Calculated properties

Bi6O8S (R-3), at 10 GPa
functional: HSE06
computed energy gap: 2.54 eV

aluminum orthoarsenate (AlAsO₄) (C222₁, No. 20), -1% (001) biaxial strain
functional: PBEsol
computed energy gap: 3.96 eV

Cu₆SbVTe₈ (P4̄m2, No. 115)
functional: PBEsol
computed energy gap: 0.00 eV

HfS₂Br₂ (C2/m, No. 12), +4.5% (001) biaxial strain
functional: HSE06+D3
computed energy gap: 2.50 eV

TaCoNiGa (P4/nmm, No. 129)
functional: HSE12s
computed energy gap: 0.00 eV

C7H6IN3O4S2 (P1)
functional: r2SCAN+D3(BJ)
computed energy gap: 3.53 eV

Ru2Pt2Ni5 (C2/m)
functional: r2SCAN-L
computed energy gap: 0.00 eV

YScGaN₃ (Imm2, No. 44), pressurized to 10 GPa
functional: GW (G0W0@PBE)
computed energy gap: 1.69 eV

Ru₃Ni₂ (R3̄m, No. 166), in the unit cell of Co₃Ni₂
functional: PBEsol
computed energy gap: 0.00 eV

carbon diselenide (CSe₂) (Pbcn, No. 60)
functional: DD-r2SCANH+SOC
computed energy gap: 4.20 eV

ordered K₀.₅Na₀.₅TaO₃ (Amm2, No. 38), +1.5% (100) biaxial strain
functional: r²SCAN
computed energy gap: 2.81 eV

silver gallium ditelluride (AgGaTe₂) (I4̄2d, No. 122), +0.5% (001) biaxial strain
functional: r²SCAN
computed energy gap: 0.71 eV
expt.: unstrained AgGaTe2 (I-42d): band gap 1.32 eV

Fe4ZnGa3 (R-3m), -0.8% uniaxial strain along [1-100]
functional: HSE06
computed energy gap: 0.00 eV

bismuth oxyselenide (Bi₂O₂Se) (I4/mmm, No. 139)
functional: revPBE0
computed energy gap: 1.86 eV

HfSi₃C₄ (P4̄3m, No. 215), Imm2 atomic arrangement with 50% mixed pairs
functional: evGW0@r2SCAN
computed energy gap: 2.05 eV

HgPb₃Se₂Te₂ (Cmmm, No. 65)
functional: HSE06
computed energy gap: 0.00 eV

PbTiP₂O₈ (C2/m, No. 12), in the unit cell of CaTiP₂O₈
functional: HSE06
computed energy gap: 3.65 eV

Ta3W3Ru2 (Immm)
functional: r2SCAN+rVV10
computed energy gap: 0.00 eV

C₂H₁₂Tl₂N₂ (P2₁/c, No. 14)
functional: LDA
computed energy gap: 3.33 eV

TiGeO₄ (I4̄, No. 82)
functional: DD-RSH-CAM
computed energy gap: 9.41 eV

barium chromate(VI) (BaCrO₄) (I4₁/a, No. 88)
functional: DD-RSH-CAM
computed energy gap: 5.57 eV
expt.: BaCrO4 (Pnma): band gap 2.63 eV

V₃NiN (Pm3̄m, No. 221), in the unit cell of V₃PtN
functional: PBEsol
computed energy gap: 0.00 eV

ordered Cs₀.₅Rb₁.₅CuSn (Pm, No. 6), -0.5% (010) biaxial strain
functional: HSE06
computed energy gap: 0.00 eV

In₃Al₂Ga₂P₂As₅ (Cm, No. 8)
functional: AK13
computed energy gap: 1.64 eV